Simulation summary

PBE+D3(BJ) gives orthorhombic Cu<sub>2</sub>WS<sub>2</sub>Se<sub>2</sub> (Cmm2, No. 35) (remark: without LO-TO splitting) a highest Γ-point phonon frequency of 437 cm⁻¹.

GGA-PBE predicts that Pb substituting for In (site 3 of 3) in In3GaN4 (Pm) (16.7% Pb) has a theoretical E<sub>gap</sub> (HOMO-LUMO) of 0.000 eV.

GGA-PBE predicts that a neutral Ti vacancy in ScTi3N4 (Pm-3m) (32-atom cell) has a mean outward displacement of first-shell atoms from the defect site of 0.099 Å and a max. displacement of host atoms of 0.129 Å.

GGA-PBEsol gives trigonal InBAs<sub>2</sub>(11-20) (P3m1, No. 156) (t<sub>film</sub> = 7.5 Å) a mean NN distance of 2.195 Å, a film thickness measured between the outermost atomic centers of 6.719 Å and a separation of the closest pair of atoms of 2.022 Å.

HSE predicts that a two-dimensional (2D) nanosheet of rhombohedral C (R-3m, No. 166) (layer number N = 1) (remark: doubtful) has a work function Φ of 4.29 eV. As measured, C (graphene, P63/mmc) has a work function of 4.34 eV (monolayer, film).

GGA-PBE predicts that tetragonal In<sub>3</sub>AsSb<sub>2</sub>(100) (I-4m2, No. 119) (t<sub>film</sub> = 9.2 Å) has an IP of 4.60 eV.

GGA-PBE gives orthorhombic Al<sub>3</sub>As<sub>2</sub>Sb(010) (Imm2, No. 44) (t<sub>film</sub> = 12.5 Å) a CBM depth below vacuum of 4.23 eV.

HSE06@PBE predicts that the (100) surface of In3P2As (Imm2) (8.3 Å film) has an IP of 5.47 eV.

GGA-PBEsol predicts that a neutral indium vacancy defect in trigonal Ti<sub>4</sub>In<sub>2</sub>CN (P-3m1, No. 164) (32-atom host supercell) has an average DOS within approximately ±0.4 eV of the Fermi level of 0.528 states/eV per atom.

GGA-PBE gives hexagonal ZrMoN<sub>2</sub>(11-20) (P-6m2, No. 187) (t<sub>film</sub> = 9.0 Å) an average DOS within approximately ±0.2 eV of the Fermi level of 0.673 states/eV per atom.

r²SCAN gives a thin film exposing the (100) face of Pd<sub>2</sub>InSb (thickness: approx. 8 Å, indexing: ordered cell, substitution: Al for outermost In) an average DOS within approximately ±0.2 eV of the Fermi level of 0.383 states/eV per atom.

MACE-MPA-0 (machine-learned potential) gives tetragonal CdZn<sub>2</sub>S<sub>3</sub>(100) (I-4m2, No. 119) (t<sub>film</sub> = 7.9 Å) a surface energy per unit area of 0.38 J/m2.

GGA-PBEsol predicts that a thin film exposing the (11-20) face of CaAl<sub>2</sub>Si<sub>2</sub> (roughly 8 angstroms thick) has a length of lattice vector a of 6.983 Å, a lattice parameter b of 7.154 Å, a mean NN distance of 2.568 Å and a thickness between the outermost atoms of 6.538 Å.

GGA-PBE predicts that rhombohedral PtNiTe<sub>2</sub> (R3m, No. 160) (+1.5% biaxial strain in the (0001) plane) has an average DOS within approximately ±0.4 eV of the Fermi level of 0.531 states/eV per atom.

rev-vdW-DF2 gives trigonal ScGe<sub>2</sub>SbSe<sub>5</sub> (P3m1, No. 156) (remark: doubtful) a directionally averaged hole effective mass (harmonic mean) of 0.815 m_e.

PW91 gives tetragonal TiZrC<sub>2</sub>(110) (P4/mmm, No. 123) (t<sub>film</sub> = 20.5 Å) an average DOS within approximately ±0.2 eV of the Fermi level of 0.142 states/eV per atom.

GGA-PBEsol predicts that a lead-for-titanium substitution in tetragonal ZrTiN<sub>2</sub> (P4/mmm, No. 123) (1 in every 8 substituted) has an energy of substitution of 6.77 eV.

GGA-PBE gives monoclinic Ru<sub>2</sub>GeSi(001) (P2<sub>1</sub>, No. 4) (t<sub>film</sub> = 4.8 Å) a work function Φ of 4.66 eV.

GGA-PBE predicts that a (100) film of Fe2Co4Ni (about 10 Å thick (on the ordered crystal's own axes), with Pt for the outermost Co) has a magnetization M of 1.63 Bohr magnetons per atom.

GGA-PBEsol gives a nitrogen-for-oxygen substitution (next to 3 Mg and 2 Zn) in hexagonal MgZnO<sub>2</sub> (P-6m2, No. 187) (with 6.25% nitrogen) a theoretical widest band gap in the vicinity of the Fermi level of 0.801 eV and a theoretical E<sub>gap</sub> (HOMO-LUMO) of 0.000 eV. Measurements on Mg0.5Zn0.5O (alloy) find a band gap of 4.5 eV (film).

HSE predicts that α-LiH2N (I-4) has a theoretical widest band gap in the vicinity of the Fermi level of 4.910 eV and a theoretical E<sub>gap</sub> (HOMO-LUMO) of 4.910 eV.

HSE gives cubic AlAs(110) (t<sub>film</sub> = 16.2 Å) a theoretical minimum direct band gap of 2.315 eV. Measurements on bulk AlAs (F-43m) find a smallest direct gap of 3.13 eV (Γ point).

GGA-PBE gives rutile TiO2 (P42/mnm) a length of lattice vector a of 4.647 Å and a c-axis lattice parameter of 2.968 Å. As measured, it has a = 4.593 Å (rutile).

vdW-DF-cx predicts that orthorhombic FeNi<sub>4</sub> (Immm, No. 71) (remark: doubtful: it includes the strain energy of another functional's geometry) has a formation enthalpy of -0.02 eV per atom.